Simulation summary

fergusonite yttrium niobate, +3.38% [100]/[010] shear strain / r²SCAN / reciprocal of the direction-averaged inverse hole effective mass: 1.843 m_e / strain-induced change in total energy: 2.502 meV per atom / shear stress σ_s: 1.888 GPa
hexagonal ZrS2 (zirconium disulfide) [P6_3mc], +1% (0001) biaxial strain / rev-vdW-DF2 / volume: 23.0 Å3/atom
tetragonal RuIn2 [P4/mmm] / HSE06 / Debye temperature from elastic constants: 323.5 K
In4Se3 [R-3m] / PET-OMAD-S (machine-learned potential) / volume: 25.3 Å3/atom
cubic Ga (gallium) [Pa-3] / r²SCAN-L / calculated energy gap: 0.00 eV [experimental value: Ga (Cmce): band gap = 0 eV (a metal, no gap)]
monoclinic NaCrHfTe4 [Cm], ferromagnetic (110) planes stacked antiferromagnetically / r²SCAN / calculated energy gap: 0.37 eV
Rb3Cl2Br [P-3m1] / LDA / volume: 33.9 Å3/atom
UMn2Ge2 [I4/mmm], +3.6% biaxial strain in the (001) plane, other dimensions held / PBEsol / mean nearest-neighbour (NN) spacing: 2.567 angstrom / shortest center-to-vertex distance in the Mn coordination polyhedron: 2.434 angstrom / longest Mn–neighbour distance in the first coordination sphere: 2.434 angstrom
orthorhombic Pd5Ni4 [Immm], -2% uniaxial deformation along [100] / MEAM (force field) / strain-induced change in total energy: 3.343 meV per atom / stress along the uniaxial loading direction (positive for tension): -4.228 GPa
monoclinic Sc3SiSe2 [C2/c] / r²SCAN / density of states N(E) averaged over approximately E_F ± 0.4 eV: 0.333 states/eV per atom
tetragonal Ba2BiH [P4/nmm] / r²SCAN / ΔE_f: -1.03 eV/atom
orthorhombic BiSbO4 (bismuth antimonate) [Cmmm] / r²SCAN / volume: 14.3 Å3/atom [experimental value: BiSbO4 (C2/c): volume = 12.86 Å³/atom (293 K, diffraction)]
rhombohedral Rb3KIn4Sb4H4 [R3m] / PBEsol / calculated E_g (direct): 0.825 eV
hexagonal IrNi5 [P-62m], -1.5% (0001) biaxial strain / LDA / magnetic moment per atom: 0.51 Bohr magnetons per atom
monoclinic Lu2ZrTaN4 [P2/m] / r²SCAN / avg. NN distance at the Lu site (6 neighbors): 2.341 angstrom
monoclinic BiSeCl (bismuth selenochloride) [P2_1/m] / LDA / ΔE_f: -0.71 eV/atom
trigonal Pb7Bi2 [P-31m], -2.4% equibiaxial strain in (0001), other strain components zero / optB88-vdW (remark: doubtful: the k-mesh, or the interpolation on it, may be too coarse) / density of states N(E) averaged over approximately E_F ± 0.2 eV: 0.628 states/eV per atom
Ba3Al2In4 [C2/m] / PBEsol / density ρ: 5.511 g/cm³ / mean nearest-neighbour (NN) spacing: 3.035 angstrom / cell parameter a: 12.09 angstrom / b-axis lattice constant: 4.994 angstrom / c lattice constant: 9.575 angstrom / ∠(a, c) of the conventional cell: 105.4 degrees
orthorhombic Au12Sn3Sb [Fmm2] / PBEsol / density of states N(E) averaged over approximately E_F ± 0.4 eV: 0.277 states/eV per atom
rhombohedral graphite (carbon) [R-3m], +1.5% uniaxial deformation along [11-20] / r²SCAN+rVV10 / volume: 8.9 Å3/atom [experimental value: unstrained C (R-3m): volume = 8.74 Å³/atom (diffraction)]
ullmannite-type IrBiS, -3.6% uniaxial deformation along [001] / r²SCAN / m_e*: 0.41 m_e
trigonal Ti3VC2P2 [P-3m1] / LDA / calculated energy gap: 0.00 eV
rhombohedral CaSiF6 (calcium hexafluorosilicate) [R-3], ε = +2% along [0001], all other strain components zero / HSE06 / calculated E_g (direct): 9.677 eV / median of the optical transition energies: 19.97 eV
hexagonal Hf6CoSe2 [P-62m], +1.6% uniaxial deformation along [1-100] / PBEsol+DMFT / largest local d moment surviving at long times in the paramagnet: 0.099 Bohr magnetons / maximum short-time (τ = 0) d-shell moment: 1.438 Bohr magnetons / effective mass enhancement: 1.045
HP1-silicon disulfide, +3.6% [010]/[100] shear strain / N12-SX / calculated energy gap: 4.35 eV
rhombohedral ZnSiO3 (zinc metasilicate) [R3c] / HSE06 / calculated E_g (direct): 5.790 eV / reciprocal of the direction-averaged inverse hole effective mass: 2.073 m_e
tetragonal MgSc4Al5 [P4/mmm], +3% (001) biaxial strain / r²SCAN / strain along the (001) plane normal: -5.227 %
tetragonal Nb3Au4 [I4/mmm] / MACE-MPA-0 (machine-learned potential) / ΔE_f: -0.07 eV/atom
rhombohedral TaS2 (tantalum disulfide) [R-3m] / rev-vdW-DF2 / reflectance at 589 nm: 30.89 % / real part of the complex refractive index at 589 nm: 1.507 / optical constant k at λ = 589 nm: 1.561 / real part of the complex refractive index at 193 nm: 2.477 / optical constant k at λ = 193 nm: 2.177
triclinic C5H4N2O3S2 [P-1], -1.2% (001) biaxial strain / r²SCAN+D3(BJ) / volume: 10.7 Å3/atom [experimental value: unstrained C5H4N2O3S2 (P-1): volume = 11.38 Å³/atom (293 K, diffraction)]
cubic Ti6CoBi [Pm-3], at 6 GPa / HSEsol+SOC / density of states N(E) averaged over approximately E_F ± 0.2 eV: 0.473 states/eV per atom
hexagonal Co6TiSi4 [P-6m2], at 2 GPa / WC / calculated energy gap: 0.00 eV